Calculated properties

crystal & symmetry & theory & cell volume per atom [Å³/atom] & experiment \\
\hline
Heusler TiMnCo2 & No. 225 & DFT (r2SCAN) & 12.5 & - \\
BaCaNb4O8 & No. 2 & DFT (r2SCAN) & 13.4 & - \\
K2NiS2 & No. 72 & r2SCANh & 25.7 & - \\
Hg2BrCl & No. 107 & r2SCAN+rVV10 & 28.4 & - \\
BaPd12B4 & No. 204 & DFT (r2SCAN) & 14.8 & - \\
NbPtGe & No. 62 & DFT-PBEsol & 15.7 & - \\
BaCuS2 & P4/nmm & r2SCAN+rVV10 & 22.3 & - \\
CuHS & No. 62 & r2SCAN+D4 & 12.8 & - \\
ZrCd & No. 51 & DFT (r2SCAN) & 21.5 & - \\
CsBrF2 & No. 123 & hybrid DFT (HSE06) & 27.6 & - \\
TiWS & No. 129 & DFT (r2SCAN) & 16.4 & - \\
VNCl4 & No. 2 & r2SCAN+D4 & 23.0 & - \\
ScIrAl2 & No. 225 & DFT-PBE & 15.6 & - \\
zirconium sulfocarbide & No. 166 & DFT (r2SCAN) & 15.6 & Zr2CS (P63/mmc): volume = 15.12 Å³/atom (diffraction) \\
LuAgTe2 & No. 10 & r2SCAN+rVV10 & 30.1 & - \\
CsRb2Cl3 & No. 164 & DFT (r2SCAN) & 32.3 & - \\
Tl4WO5 & I4 & hybrid DFT (HSE06) & 18.7 & - \\
Li5Nb5W3O24 & No. 146 & DFT (r2SCAN) & 11.3 & - \\
Ra3GeO & No. 62 & r2SCAN+rVV10 & 33.6 & - \\
ThPd2Ge2 & No. 139 & DFT (r2SCAN) & 18.9 & - \\
Cs2Zr3Se6 & No. 8 & r2SCAN+rVV10 & 29.9 & - \\
Mo2NH & No. 166 & DFT-PBEsol & 9.1 & - \\
LiMgCdSn & F-43m & DFT-PBEsol & 20.4 & - \\
ZrNi3H4 & No. 215 & DFT (r2SCAN) & 8.2 & - \\
NaSrHfSbO6 & No. 216 & DFT (r2SCAN) & 13.0 & - \\
K2PdH4F8 & P-1 & r2SCAN+rVV10 & 13.1 & - \\
PbGeBr2Cl2 & No. 6 & optB86b-vdW & 30.7 & - \\
VClOF6 & Pm & r2SCAN+D4 & 15.0 & - \\
V-phase Nb4Ni4Si7 & - & DFT (r2SCAN) & 13.1 & - \\
Ra2Pt2Ag & No. 71 & r2SCAN+rVV10 & 27.2 & - \\
vacancy-ordered double perovskite rubidium hexachloropalladate(IV) & - & r2SCAN+rVV10 & 26.1 & volume = 27.69 Å³/atom (diffraction) \\
dicesium disulfide & No. 194 & r2SCAN+rVV10 & 35.3 & Cs2S2 (Immm): volume = 43.97 Å³/atom (diffraction) \\